LDA gives C8H28F6N2O4V2 (P-1) (at a pressure of 0.5 GPa) a largest local spin magnetic moment μ_spin of 0.960 μ_B.
r²SCAN gives Sr2IrO4 (P2/m) a longitudinal wave velocity of the polycrystalline aggregate of 4.916 km/s, an aggregate shear-wave velocity V_S of 2.696 km/s and a Debye characteristic temperature from elastic data of 349.2 K.
Experiment gives SrHfO3 (Pm-3m) a band gap of 6.1 eV (cubic perovskite). GW (G0W0 from PBE) gives cubic SrHfO3 (Pm-3m) (started as Pmmm) a calculated E_g of 5.57 eV.
r²SCAN gives Al4GeO14Si3 (R-3m) (with the lattice vectors of Sc4Si3GeO14) a calculated E_g of 2.93 eV.
r2SCAN+rVV10 gives Cs2NaYbF6 (Fm-3m) (remark: doubtful) a direction-averaged hole mass m_h (harmonic mean) of 6.874 m0.
r²SCAN gives CdO4SnZn2 (P3m1) an atomic volume of 14.5 Å3/atom.
When C20H24N4O10 (P-1) at ambient pressure is measured, the volume is 9.40 Å³/atom (90 K, diffraction). HSE06+D3 gives C20H24N4O10 (P-1) (at 1.5 GPa) an atomic volume of 8.5 Å3/atom.
Experiment gives unstrained S3Zr (P21/m) a hole mass of 0.49 m_e (along a, nano-ARPES). Experiment gives unstrained S3Zr (ZrSe3 type, P21/m) a smallest direct gap of 2.57 eV (single crystal, E perpendicular to b, optical absorption). HSE06+D3 gives S3Zr (P2_1/m) (+4.5% [001]/[010] shear strain) a calculated E_g^dir of 2.025 eV, a direction-averaged hole mass m_h (harmonic mean) of 0.783 m0, a ΔE vs. the undeformed cell of 1.377 meV per atom and a shear stress component of 0.453 GPa.
r²SCAN predicts that In5MnPt6 (Immm) has a formation energy per atom of -0.51 eV per atom.
WC predicts that CoNbPtRu (Pmmm) ((001) plane strained biaxially by +1.5%) has a calculated E_g of 0.00 eV.
r²SCAN predicts that Cd2STe4Zn3 (R3m) has an atomic volume of 29.2 Å3/atom.
LDA gives Ba3O9Ti2Zr (Pmm2) (biaxially strained by +3% in the (010) plane, cell otherwise fixed) an effective mass of electrons of 0.73 m0.
r²SCAN gives BiGeRb (P6_3mc) a formation energy per atom of -0.23 eV per atom.
GGA-PBEsol predicts that C5MoSi3W (R3m) ((0001) plane strained biaxially by -3%) has a near-Fermi-level density of states (DOS, window half-width ≈ 0.2 eV) of 0.397 states/eV per atom, a ΔE vs. the undeformed cell of 33.70 meV per atom and an average of the two in-plane principal stresses (tension taken as positive) of -16.36 GPa.
vdW-DF-C09 predicts that Co8Fe (I4/mmm) has a near-Fermi-level density of states (DOS, window half-width ≈ 0.2 eV) of 1.086 states/eV per atom, a spin polarization near the Fermi level of -69.92 % and a largest local spin magnetic moment μ_spin of 2.584 μ_B.
HSE predicts that Ta5WRu4 (P4/mmm) has a near-Fermi-level density of states (DOS, window half-width ≈ 0.2 eV) of 0.727 states/eV per atom.